First-principles data

Calculations on orthorhombic Pd2PtNi5 in Cmmm, orthorhombic with r2SCAN yield a lattice constant a of 7.189 Å, a lattice constant b of 7.451 Å, a lattice constant c of 3.717 Å, a density of 11.70 g/cm³ and a mean distance to the nearest neighbour of 2.556 Å.
Calculations on tetragonal HfCuIr2Co2Al2 in P-4m2, tetragonal with r2SCAN yield a lattice constant a of 4.219 Å, a lattice constant c of 6.005 Å, a density of 12.40 g/cm³, a mean distance to the nearest neighbour of 2.567 Å, a shortest distance from Ir to its first shell of neighbours of 2.555 Å and a longest distance from Ir to its first shell of neighbours of 3.140 Å.
With r2SCAN, we obtain for rhombohedral Sn8Si7C in R3m, rhombohedral a lattice constant a of 4.169 Å, a lattice constant c of 82.23 Å, a density of 4.662 g/cm³, a mean distance to the nearest neighbour of 2.481 Å, a shortest distance from Si to its first shell of neighbours of 2.341 Å and a longest distance from Si to its first shell of neighbours of 2.625 Å.
Calculations on tetragonal ZrCr2Ge2 in I4/mmm, tetragonal (under 7.5 GPa) with PBEsol yield a lattice constant a of 3.697 Å, a lattice constant c of 10.72 Å, a density of 7.715 g/cm³, a mean distance to the nearest neighbour of 2.473 Å and a mean distance from the Zr site to its 16 nearest neighbours of 3.063 Å.
With HSE06+D3, we obtain for monoclinic C5H5NO3S in P21/c, monoclinic (under 6 GPa) a lattice constant a of 4.856 Å, a lattice constant b of 14.25 Å, a lattice constant c of 7.531 Å, a density of 2.173 g/cm³, a mean distance to the nearest neighbour of 1.187 Å and a shortest distance from O to its first shell of neighbours of 1.434 Å. Experiment gives C5H5NO3S (P21/c) a = 5.428 Å (single crystal, 298 K, single-crystal X-ray diffraction, on the paper's own axes).
With r2SCAN, we obtain for B20 NiSi in P213, cubic a lattice constant a of 4.465 Å, a density of 6.476 g/cm³, a mean distance to the nearest neighbour of 2.334 Å, a shortest distance from Ni to its first shell of neighbours of 2.334 Å and a longest distance from Ni to its first shell of neighbours of 2.420 Å. When NiSi (Pnma) is measured, the density is 5.99 g/cm³.
Calculations on triclinic C4H8N3O4P in P1, triclinic (under 4.5 GPa) with HSE06+D3 yield a lattice constant a of 4.450 Å, a lattice constant b of 5.938 Å, a lattice constant c of 6.266 Å, a density of 2.011 g/cm³, a mean distance to the nearest neighbour of 1.151 Å and a shortest distance from P to its first shell of neighbours of 1.381 Å. Measurements on C4H8N3O4P (P1) find a = 4.562, b = 6.474, c = 6.593 Å (single crystal, 293 K, single-crystal X-ray diffraction, on the paper's own axes).
With PBEsol, we obtain for Pb5S4Se in I4/m a lattice constant a of 9.397 Å, a lattice constant c of 5.943 Å, a density of 7.869 g/cm³ and a mean distance to the nearest neighbour of 2.942 Å.